Calculated properties

LDA predicts that B4SbAs3 (space group No. 215) (remark: doubtful: it includes the strain energy of another functional's geometry) has a ΔH_mix relative to BSb (F-43m) and BAs (F-43m) of 50.37 meV atom⁻¹.

r²SCAN gives a neutral missing hydrogen atom (VH) in KH2PO3S (space group No. 8) (32-atom supercell, referenced to the pure elements) a defect formation enthalpy ΔHf of 2.34 eV.

PET-OMat-S (machine-learned potential) predicts that Ta3CN2 (space group No. 38) has a mean atomic volume of 11.7 A^3/atom.

LDA gives a sheet of YCl3 (space group C2/m) (1 layer) a CBM depth below vacuum of 3.70 eV.

PBEsol predicts that FeSnAs (space group Pmn21) has a unit cell dimension a of 2.996 Å, a unit-cell edge length b of 5.718 Å, a cell length c of 6.078 Å, a density ρ of 7.957 g/cc, a ⟨dNN⟩ of 2.391 Å and a shortest interatomic distance d_min of 2.284 Å.

PBE gives a boron atom occupying a silicon lattice site (BSi) in ordered Ge0.5Si0.5O2 (space group No. 82) (1/5 substitution) a unit cell dimension a of 4.958 Å, a cell length c of 7.452 Å, a mean dopant-site bond length (CN = 4) of 1.468 Å and a relative change in mean atomic volume of -4.201 %.

LDA gives InAlNSb (space group R3m) (remark: doubtful) a Fermi velocity averaged over the Fermi surface of 4.008 10⁵ m/s.

PBEsol predicts that ordered CdTe0.25S0.75 (space group No. 221) has a D(E) averaged from about 0.4 eV below to about 0.4 eV above EF of 0.158 states/eV per atom.

PET-OMat-S (machine-learned potential) predicts that MnCoF4 (space group No. 65) (remark: not the ground state; without LO-TO splitting) has a highest Γ-point phonon frequency of 470 1/cm.

PBE predicts that N substituting for C in a sheet of C (1 in 32) (remark: doubtful) has a M_tot per cell of 0.500 Bohr magnetons and a largest local spin magnetic moment μ_spin of 0.054 Bohr magnetons.

PW91 predicts that Pb3S2Se(11-20) (space group No. 164) (slab thickness = 8.4 Å) (remark: doubtful: it includes the strain energy of another functional's geometry) has a surface energy σ of 0.25 J/m².

PBEsol predicts that a neutral Ge vacancy (site 2 of 2) in Si2CGe (space group P3m1) (32-atom cell) has a D(E) averaged from about 0.4 eV below to about 0.4 eV above EF of 0.163 states/eV per atom.

revPBE predicts that a 2D sheet of CrCl3 has a CBM depth below vacuum of 4.75 eV.

LDA predicts that YSn3 (space group No. 221) has a unit cell dimension a of 4.603 Å, a density ρ of 7.579 g/cc, a ⟨dNN⟩ of 3.255 Å and a shortest interatomic distance d_min of 3.255 Å. In experiments on it, a = 4.667 Å (experimental value quoted from Kawashima et al.).

LDA predicts that Ga4Se3S (space group P3m1) has a calculated width of the largest electronic gap close to EF of 0.940 eV and a calculated highest occupied to lowest unoccupied eigenvalue gap of 0.940 eV.

PBE predicts that neutral antisite boron on the arsenic sublattice (BAs) (site 2 of 2) in B5N3As2 (space group No. 160) (40 atoms/cell) has a D(E) averaged from about 0.4 eV below to about 0.4 eV above EF of 0.056 states/eV per atom.

PBE gives Ge3Si3N8 (space group R-3m) an average electronic part of the relative permittivity of 6.144 and a directionally averaged long-wavelength refractive index of 2.479.

PBEsol gives Cd3Zn2S3Se2(11-20) (space group No. 160) (slab thickness = 8.1 Å) an ionization energy of 5.87 eV.

LDA predicts that InI (space group No. 63) has a calculated smallest valence-to-conduction band gap at the same k-point of 1.272 eV.

PBE+D3(BJ) gives neutral antisite bromine on the selenium sublattice (BrSe) in SbSeBr (space group No. 62) (24-atom supercell, referenced to the pure elements) a defect formation enthalpy ΔHf of 0.43 eV.

HSE03 gives GeSc2Te4 (space group No. 119) a calculated band-gap energy of 0.69 eV.

PBE predicts that a 2D sheet of Ti2Mo2TeSe7 (remark: doubtful) has a CBM depth below vacuum of 5.31 eV.

PET-OMat-S (machine-learned potential) predicts that a neutral missing actinium atom (VAc) in Ba3Ac (space group No. 194) (barium-rich, 24 atoms/cell) has a defect formation enthalpy ΔHf of 0.60 eV.

LDA predicts that a (101) surface slab of NiCu (thickness ≈ 8 Å, indexed as {111} in the underlying cubic cell) (remark: doubtful) has a D(E) averaged from about 0.2 eV below to about 0.2 eV above EF of 1.216 states/eV per atom.

r²SCAN+rVV10 gives Na2MoO4 (space group Fd-3m) a mean atomic volume of 13.1 A^3/atom. Experiment gives it a volume of 13.50 Å³/atom (298 K, diffraction).

PBEsol gives a (110) surface slab of MgAg2La (~10 Å thick, indexed on the ordered crystal's axes, outermost La replaced by Y) a work function φ of 3.31 eV.

AM05 predicts that a neutral Al vacancy (4-fold site) in SrAl4 (space group I4/mmm) (25-atom cell, Sr-rich) has a defect formation enthalpy ΔHf of 0.69 eV.

PBE gives a 2D sheet of Hf2ZrSeS5 a CBM depth below vacuum of 5.14 eV.

MACE-MPA-0 (machine-learned potential) gives Al2SiO5(001) (space group No. 63) (slab thickness = 4.5 Å) a surface energy σ of 1.74 J/m².

HSE06@PBE gives AlN(10-10) (slab thickness = 10.7 Å) a CBM depth below vacuum of 2.56 eV. As measured, AlN (P63mc) has an electron affinity of 1.9 eV.

MS2 gives a beryllium atom occupying a gallium lattice site (BeGa) (site 4 of 6) in Ga6PAs5 (space group No. 156) (1/18 substitution) (remark: doubtful: it includes the strain energy of another functional's geometry) a substitution energy E_sub of 0.63 eV.

PBEsol predicts that the (001) surface of InBi (space group P4/nmm) (4.9 Å film) has a ⟨dNN⟩ of 3.059 Å, an extent of the slab's atomic coordinates along the surface normal of 3.699 Å and a shortest interatomic distance d_min of 3.059 Å.